Formula & Symmetry & Case & expt. & Theory & Remark & Result \\
\hline
TaWS4 & Pmma & sheet, 4 layers & - & r²SCAN+SOC & - & calculated band-gap energy 0.00 eV \\
TiHf$_{2}$Si$_{6}$ & C222, #21 & neutral vacant Hf site (VHf), 36-atom cell, from the pure elements & - & SevenNet-0 (machine-learned potential) & - & E$_{form}$ 3.04 eV \\
ZrSn$_{3}$Se$_{8}$ & P$\bar{3}$m1, #164 & 2D sheet, 2 layers & - & LAK & doubtful: the result may have an error that comes from the set-up or the analysis & electron effective mass m* 0.34 mₑ \\
CsTlBr$_{3}$ & Pm$\bar{3}$m, #221 & - & - & MACE-MPA-0 (machine-learned potential) & - & heat of formation -1.27 eV/atom \\
Al$_{3}$PAsSb & Imm2, #44 & (010) surface, 4.1 Å film & - & PBE+D3(BJ) & - & calculated band-gap energy 1.40 eV \\
δ-WN & - & (11$\bar{2}$0) surface, 14.2 Å film & - & PBEsol & - & D(E) averaged from about 0.2 eV below to about 0.2 eV above E$_{F}$ 0.494 states/eV per atom \\
Nb2AlC MAX phase & P63/mmc & (10-10) surface, 10.8 Å film & - & PBE & - & D(E) averaged from about 0.2 eV below to about 0.2 eV above E$_{F}$ 0.601 states/eV per atom \\
ordered Sc$_{0.6}$Ga$_{0.4}$N & C2/m, #12 & - & - & PET-OMat-S (machine-learned potential) & - & Hill-averaged shear modulus G$_{H}$ 115.8 GPa; E$_{VRH}$ 289.6 GPa; Poisson's ratio from the Hill-averaged bulk and shear moduli 0.251; polycrystalline longitudinal elastic wave velocity v$_{l}$ 8.163 km/s; shear sound speed (polycrystalline) 4.706 km/s; θ$_{D}$^el 700.8 K \\
ThCu2Si2 & P4/nmm & (100) surface, 6.1 Å film & - & r²SCAN+SOC & - & D(E) averaged from about 0.2 eV below to about 0.2 eV above E$_{F}$ 0.611 states/eV per atom \\
rutile WO$_{2}$ & P4$_{2}$/mnm, #136 & - & WO2 (monoclinic, P21/c): formation enthalpy -589.5 kJ/mol (298 K) & PBEsol & doubtful: it includes the strain energy of another functional's geometry & heat of formation -1.96 eV/atom \\
LiGaSe$_{2}$ & I$\bar{4}$2d, #122 & (110) surface, 4.2 Å film & - & vdW-DF2 & - & ionisation energy 6.11 eV \\
rock-salt CdO & - & (001) surface, 18.8 Å film & - & r²SCAN & - & average distance from each atom to its closest neighbor 2.348 Å; film thickness (nucleus to nucleus) 16.47 Å; shortest interatomic distance 2.337 Å \\
CuAlSi$_{2}$O$_{6}$ & C2/c, #15 & Ge substituting for Al (GeAl), 1 in 4 & - & PBEsol & - & substitution energy E$_{sub}$ 5.62 eV \\
antiperovskite Ca3NBi & Pm-3m & - & - & LDA & doubtful: the gap is so narrow that the bands may be inverted & orientationally averaged effective hole mass (harmonic average) 0.100 mₑ \\
Li2AgCl3 & Immm & (010) surface, 7.9 Å film & - & PBEsol & - & ionisation energy 5.76 eV \\
B1 CaSe & - & (110) surface, 4.2 Å film & - & SevenNet-l3i5+D3(BJ) (machine-learned potential) & - & surface formation energy 0.88 J/m² \\
TiAl$_{4}$ & Immm, #71 & (001) surface, 21.1 Å film & - & LDA & doubtful: it includes the strain energy of another functional's geometry & surface formation energy 1.54 J/m² \\
ordered Cd$_{0.2}$Zn$_{0.8}$S & R3m, #160 & (11$\bar{2}$0) surface, 5.8 Å film & - & PBEsol & - & average distance from each atom to its closest neighbor 2.288 Å; film thickness (nucleus to nucleus) 4.443 Å; shortest interatomic distance 2.238 Å \\
O3-KCrS$_{2}$ & - & (11$\bar{2}$0) surface, 5.4 Å film & - & PBE & - & surface formation energy 0.61 J/m² \\
TiNi5BSi2 & Amm2 & - & - & MACE-MPA-0 (machine-learned potential) & - & Hill-averaged shear modulus G$_{H}$ 60.06 GPa; E$_{VRH}$ 162.8 GPa; Γ-point frequency of the computational cell's topmost phonon branch 520.1 1/cm; Poisson's ratio from the Hill-averaged bulk and shear moduli 0.355; polycrystalline longitudinal elastic wave velocity v$_{l}$ 6.227 km/s; shear sound speed (polycrystalline) 2.950 km/s \\
ordered MoS$_{1.5}$Se$_{0.5}$ & P2/m, #10 & 2D sheet, 2 layers & - & HSE06@PBE & - & calculated minimum direct energy gap 1.964 eV \\
GeScBiTe4 & I-4m2 & - & - & PBEsol & doubtful: the cell and its end members may not have kept one structure & E$_{mix}$ (ref. GeSc$_{2}$Te$_{4}$ and GeBi$_{2}$Te$_{4}$, both I$\bar{4}$m2) 24.46 meV atom⁻¹ \\
HfSn$_{2}$S$_{5}$Se & P3m1, #156 & neutral Hf-on-Sn antisite defect (HfSn) (next to 6 S), 36-atom cell & - & r²SCAN+D3(BJ) & - & mean radial shift ⟨Δr⟩ of the defect's first neighbours (negative if inward) -0.007 Å; displacement d$_{max}$ of the most displaced host atom 0.013 Å \\
Mg2SiO4 & P-3m1 & N substituting for O (site 2 of 2), 12.5% N & undoped Mg2SiO4 (forsterite, Pnma): band gap 7.8 eV & HSE06@PBE & - & calculated largest energy gap near the Fermi level 2.699 eV; calculated gap between the highest occupied and lowest unoccupied levels 2.246 eV; net μ$_{spin}$ per cell 1 μ_B; maximum atom-resolved spin moment 0.267 μ_B \\
SnBiSbTe$_{4}$ & C2/m, #12 & 2D sheet, 1 layer & - & r²SCAN+rVV10 & - & cleaving energy 0.30 J/m² \\
Ti$_{2}$PdNiSi$_{4}$ & Pm, #6 & neutral Pd-on-Si antisite defect (PdSi) (next to 2 Ni, 1 Pd, 3 Si and 4 Ti), 32-atom cell, from the pure elements & - & PBEsol & - & E$_{form}$ 0.32 eV \\
NbWS$_{2}$Se$_{2}$ & Cm, #8 & - & - & LDA & doubtful: it includes the strain energy of another functional's geometry & heat of formation -0.91 eV/atom \\
Ge3N4 & - & (0001) film, about 8 Å thick, with P for the outermost N & - & PBE+D3 & - & ionisation energy 5.55 eV \\
Sn$_{4}$As$_{3}$ & R$\bar{3}$m, #166 & - & - & r²SCAN & - & D(E) averaged from about 0.4 eV below to about 0.4 eV above E$_{F}$ 0.279 states/eV per atom \\
Y$_{2}$Si$_{3}$N$_{4}$O$_{3}$ & P$\bar{4}$2$_{1}$m, #113 & (100) surface, 11.5 Å film & - & LAK & - & EA 2.67 eV \\
Na$_{2}$PdC$_{2}$ & P$\bar{3}$m1, #164 & (11$\bar{2}$0) surface, 8.9 Å film & bulk Na2PdC2 (P-3m1): smallest direct gap 2.09 eV (powder, diffuse reflectance) & r²SCAN+rVV10 & - & calculated band-gap energy 0.82 eV \\
D019 MoCo$_{3}$ & P6$_{3}$/mmc, #194 & (0001) surface, 6.1 Å film & - & r²SCAN & doubtful & net magnetization 0.57 μB per atom \\